PET-OMAD-S+D3(BJ) (machine-learned potential) run on BiSbSe2Te (R3m) finished: elastic stiffness coefficient c44 = 44.81 GPa
GFN1-xTB (tight binding) run on wurtzite GaAs (P63mc) finished: elastic stiffness coefficient c44 = 24.21 GPa, Poisson's ratio from the Hill-averaged bulk and shear moduli = 0.273, Vickers hardness (empirical model) = 4.498 GPa, longitudinal sound velocity vl (polycrystalline) = 4.372 km/s, polycrystalline transverse sound velocity = 2.444 km/s, elastic-constant Debye temperature TD = 280.5 K [experiment: GaAs (F-43m): Poisson's ratio 0.24, longitudinal speed of sound 5.24 km/s, transverse speed of sound 3.35 km/s (300 K); GaAs (zinc blende, F-43m): microindentation hardness 721 kgf/mm² (20 g load, PMT-3 microhardness tester); GaAs (zincblende, F-43m): Debye temperature 346 K (from elastic constants)]
SevenNet-0 (machine-learned potential) run on tetragonal BiCdK (#129) finished: elastic stiffness coefficient c44 = 6.19 GPa, Poisson's ratio from the Hill-averaged bulk and shear moduli = 0.296, longitudinal sound velocity vl (polycrystalline) = 1.957 km/s, polycrystalline transverse sound velocity = 1.053 km/s, elastic-constant Debye temperature TD = 106.0 K
LDA run on tetragonal BiLaNaI (#123) (remark: doubtful) finished: elastic stiffness coefficient c44 = 11.01 GPa, Poisson's ratio from the Hill-averaged bulk and shear moduli = 0.302, longitudinal sound velocity vl (polycrystalline) = 3.160 km/s, polycrystalline transverse sound velocity = 1.684 km/s, elastic-constant Debye temperature TD = 174.0 K
MACE-MPA-0 (machine-learned potential) run on tetragonal AlTiN2 (#123) finished: elastic stiffness coefficient c44 = 168.5 GPa, Poisson's ratio from the Hill-averaged bulk and shear moduli = 0.248, longitudinal sound velocity vl (polycrystalline) = 9.568 km/s, polycrystalline transverse sound velocity = 5.536 km/s, elastic-constant Debye temperature TD = 874.5 K
MACE-MPA-0 (machine-learned potential) run on tetragonal NiCoMo (#107) finished: elastic stiffness coefficient c44 = 126.2 GPa, Poisson's ratio from the Hill-averaged bulk and shear moduli = 0.335, longitudinal sound velocity vl (polycrystalline) = 5.392 km/s, polycrystalline transverse sound velocity = 2.685 km/s, elastic-constant Debye temperature TD = 386.4 K
PET-OMat-S (machine-learned potential) run on tetragonal CuCoW2 (#123) finished: elastic stiffness coefficient c44 = 144.7 GPa, Poisson's ratio from the Hill-averaged bulk and shear moduli = 0.341, longitudinal sound velocity vl (polycrystalline) = 4.726 km/s, polycrystalline transverse sound velocity = 2.321 km/s, elastic-constant Debye temperature TD = 325.0 K
MACE-MPA-0 (machine-learned potential) run on tetragonal FeScRbN2 (#115) (remark: not the ground state) finished: elastic stiffness coefficient c44 = 0.76 GPa
EAM (force field) run on tetragonal Ag3W (#139) (remark: doubtful: it relaxed to a cell whose proportions differ from the given one's by over 8%) finished: elastic stiffness coefficient c44 = 60.98 GPa, Poisson's ratio from the Hill-averaged bulk and shear moduli = 0.360, longitudinal sound velocity vl (polycrystalline) = 3.809 km/s, polycrystalline transverse sound velocity = 1.782 km/s, elastic-constant Debye temperature TD = 231.2 K
SevenNet-l3i5 (machine-learned potential) run on WCoSi4 (P4/mmm) finished: elastic stiffness coefficient c44 = 94.56 GPa
SevenNet-l3i5+D3(BJ) (machine-learned potential) run on rhombohedral AlInO3 (#155) finished: elastic stiffness coefficient c44 = 82.63 GPa, Poisson's ratio from the Hill-averaged bulk and shear moduli = 0.307, longitudinal sound velocity vl (polycrystalline) = 7.296 km/s, polycrystalline transverse sound velocity = 3.852 km/s, elastic-constant Debye temperature TD = 581.7 K
SevenNet-l3i5 (machine-learned potential) run on wurtzite CdS finished: elastic stiffness coefficient c44 = 13.08 GPa, Poisson's ratio from the Hill-averaged bulk and shear moduli = 0.371, longitudinal sound velocity vl (polycrystalline) = 4.002 km/s, polycrystalline transverse sound velocity = 1.815 km/s, elastic-constant Debye temperature TD = 205.0 K [experiment: C44 15 GPa, Poisson's ratio 0.38, longitudinal speed of sound 4.5 km/s (300 K), transverse speed of sound 1800 m/s (hexagonal, class 6mm, piezoelectrically stiffened shear mode v4D), Debye temperature 219 K]